Within r2SCAN meta-GGA, K2PtS2 (Cmc2_1, No. 36) (pressurized to 4 GPa) is found to have a wavenumber of the lowest-lying optical phonon at the Brillouin zone centre (negative if imaginary) of 24.58 cm^-1, an ε_∞ (isotropic average) of 5.022 and a directionally averaged long-wavelength refractive index of 2.241. Li2SnGeS4 (I-42m, No. 121) was studied in GGA-PBEsol, where its wavenumber of the lowest-lying optical phonon at the Brillouin zone centre (negative if imaginary) equals -64.93 cm^-1, its ε_∞ (isotropic average) equals 9.222 and its directionally averaged long-wavelength refractive index equals 3.037. Within r2SCAN meta-GGA, HfSeH2 (Pmn21) (+2% uniaxial strain along [100]) is found to have a wavenumber of the lowest-lying optical phonon at the Brillouin zone centre (negative if imaginary) of 55.35 cm^-1. ScAgAlSn (Pmmm, No. 47) (constrained to the ScAgGaSn lattice) was studied in HSE06 hybrid DFT, where its wavenumber of the lowest-lying optical phonon at the Brillouin zone centre (negative if imaginary) equals 58.29 cm^-1. Within GGA-PBEsol, In3Al2AsSb4 (R3m, No. 160) (+2% biaxial strain parallel to (10-10)) is found to have a wavenumber of the lowest-lying optical phonon at the Brillouin zone centre (negative if imaginary) of 27.67 cm^-1. Within MACE-MPA-0 (machine-learned potential), Sr3ZnO4 (Cmmm, No. 65) is found to have a wavenumber of the lowest-lying optical phonon at the Brillouin zone centre (negative if imaginary) of -91.70 cm^-1. HgBeZnTe3 (P3m1, No. 156) was studied in PET-MAD-S 1.6 (machine-learned potential), where its wavenumber of the lowest-lying optical phonon at the Brillouin zone centre (negative if imaginary) equals 29.28 cm^-1, its mean κ_lat (T = 300 K) equals 2.836 W/m-K, its 300 K lattice thermal conductivity (LTC) transverse to the c axis equals 3.466 W/m-K, its lattice thermal conductivity parallel to c (300 K) equals 1.577 W/m-K and its mean κ_lat of the monoisotopic crystal at T = 300 K equals 2.907 W/m-K. ZnB2O4 (Cccm, No. 66) was studied in r2SCAN meta-GGA, where its wavenumber of the lowest-lying optical phonon at the Brillouin zone centre (negative if imaginary) equals -85.06 cm^-1, its ε_∞ (isotropic average) equals 3.317 and its directionally averaged long-wavelength refractive index equals 1.821. Experimentally, ZnB2O4 (phase not stated) has a refractive index of 1.673 (at 589 nm, greatest principal value). CsH2N (P2_1/m, No. 11) was studied in GGA-PBEsol, where its wavenumber of the lowest-lying optical phonon at the Brillouin zone centre (negative if imaginary) equals 34.96 cm^-1, its ε_∞ (isotropic average) equals 3.054 and its directionally averaged long-wavelength refractive index equals 1.747. Within HSE12, Ag3Sb (Pmmn) is found to have a wavenumber of the lowest-lying optical phonon at the Brillouin zone centre (negative if imaginary) of 49.91 cm^-1. L12 Pd3Sn (Pm-3m, No. 221) (+1.5% biaxial strain parallel to (111), zero out-of-plane strain) was studied in GGA-PBEsol, where its wavenumber of the lowest-lying optical phonon at the Brillouin zone centre (negative if imaginary) equals 102.5 cm^-1. rhombohedral LaAlO3 (R-3c) was studied in SG4, where its wavenumber of the lowest-lying optical phonon at the Brillouin zone centre (negative if imaginary) equals 22.58 cm^-1, its ε_∞ (isotropic average) equals 4.784, its directionally averaged long-wavelength refractive index equals 2.187 and its extraordinary minus ordinary refractive index equals -0.018. In the lab, LaAlO3 (R-3c) shows an electronic permittivity of 4.51 (perovskite, single crystal, FTIR reflectivity with factorized TO-LO fit) and a refractive index of 2 (at 1240 nm, spectroscopic ellipsometry).